Computed values

crystal & space group & system & experimental value & method & remark & result \\
\hline
orthorhombic PNF2 & Cmc21, no. 36 & - & PNF2 (P21/c): refractive index = 1.43 (at 589 nm, middle principal value) & r2SCAN and r2SCAN+rVV10 & - & high-frequency dielectric constant 2.29; phonon contribution to the static permittivity 1.24; index of refraction (n) 1.51; double refraction 0.224; R (below Eg) 0.042; electronic polarizability 3.79 Å³ per formula unit \\
β-V2N & P-31m & - & - & r2SCAN & - & rms thermal displacement of V atoms parallel to c at 298 K 0.055 Å; rms displacement of V perpendicular to c at 298 K 0.055 Å; rms thermal displacement of N atoms parallel to c at 298 K 0.059 Å; rms displacement of N perpendicular to c at 298 K 0.057 Å \\
orthorhombic Al5Ge & Cmmm, no. 65 & - & - & r2SCAN & - & relative increase in electrical resistivity with temperature at room temperature 0.37 % per K; ρ(77 K) 0.93 micro-ohm cm; 300 K resistivity of a 8 nm line along the most conductive of the three axes 14 micro-ohm cm; current-weighted MFP at room temperature 11 nm; Drude momentum relaxation time at room temperature 7.0 fs; electronic heat conductivity λe at room temperature by the Wiedemann–Franz–Lorenz law 120 W/m-K \\
tetragonal Ca4BiPO & I4mm, no. 107 & - & - & r2SCAN & - & energy above the hull (EAH) 7 meV per atom; cohesive energy 4.22 eV/atom; calculated density 4.05 g/cm3; ΔHf (incl. SOC) -1.801 eV/atom \\
cubic Cr4Al13Si4 & F-43m, no. 216 & - & - & r2SCAN & without LO-TO splitting & highest Γ-point phonon frequency 509 cm^-1 \\
α-Tb2S3 & - & 600 K & - & r2SCAN & - & median heat-carrier speed in the least thermally conductive direction 1.8 km s⁻¹; median relaxation time τ of the heat carriers in the most thermally resistive direction 5.9 ps \\
ZnMn2F6 & P42/mnm & at 300 K & - & r2SCAN+U & - & lattice contribution to the thermal conductivity 5.9 W/m-K; lattice thermal conductivity κ_pure of isotopically pure material 5.9 W/m-K; lattice thermal conductivity at a grain size of 100 nm 4.8 W/m-K; thermal diffusivity of the lattice 2.0 mm²/s; isochoric volumetric heat capacity 2.88 MJ/(m³ K); heat-capacity-weighted anharmonic phonon linewidth as a percentage of frequency 3.5 \\
trigonal Mg2Al2Te2S3 & P-3m1, no. 164 & - & - & r2SCAN and r2SCAN+rVV10 & - & high-frequency dielectric constant 5.61; phonon contribution to the static permittivity 5.33; index of refraction (n) 2.37; double refraction 0.145; R (below Eg) 0.165; electronic polarizability 31.2 Å³ per formula unit \\
rhombohedral CuAuF6 & R-3, no. 148 & - & - & r2SCAN & - & nearest-neighbour bond length d(Cu–F) 1.91 Å; nearest-neighbour bond length d(Au–F) 2.05 Å \\
tetragonal MgPd5P & P4/mmm, no. 123 & - & - & r2SCAN & - & room-temperature resistivity 11 micro-ohm cm \\
Ta8W & I4/mmm & - & - & PBEsol with spin–orbit coupling & - & relative increase in electrical resistivity with temperature at room temperature 0.35 % per K; ρ(77 K) 2.9 micro-ohm cm; 300 K resistivity of a 8 nm line along the most conductive of the three axes 17 micro-ohm cm; current-weighted MFP at room temperature 4.0 nm; Drude momentum relaxation time at room temperature 6.3 fs; electronic heat conductivity λe at room temperature by the Wiedemann–Franz–Lorenz law 45 W/m-K \\
orthorhombic KSCN & Pbcm, no. 57 & - & - & r2SCAN & without LO-TO splitting & highest Γ-point phonon frequency 2084 cm^-1 \\
monoclinic Sb2S3 & C2/m, no. 12 & 300 K & - & r2SCAN+rVV10 & - & lattice contribution to the thermal conductivity along a within one grain of size 100 nm 0.81 W/m-K; lattice thermal conductivity κL of an individual 100 nm crystallite along the b axis 3.7 W/m-K; intragranular κ_lat along the c axis (grain size 100 nm) 0.39 W/m-K \\
Co2MnSn & Fm-3m & - & volume = 13.57 Å³/atom (diffraction) & r2SCAN & - & zero-point volume expansion 0.51 % of volume; mean atomic volume Vat (T = 300 K) 13.33 A^3/atom; crystal density (300 K) 9.08 g/cm3; bulk modulus K0 in the static approximation 167 GPa; bulk modulus at 0 K 162 GPa; bulk modulus at room temperature 157 GPa \\
L10 FePd & P4/mmm, no. 123 & - & FePd (alloy, Fm-3m): saturation moment per atom = 1.685 μB (magnetic induction) & r2SCAN & - & magnetic moment 1.7 μ_B/atom \\
monoclinic CrSnO4 & C2/m, no. 12 & - & - & r2SCAN+U and HSE06 & - & static k value 24 \\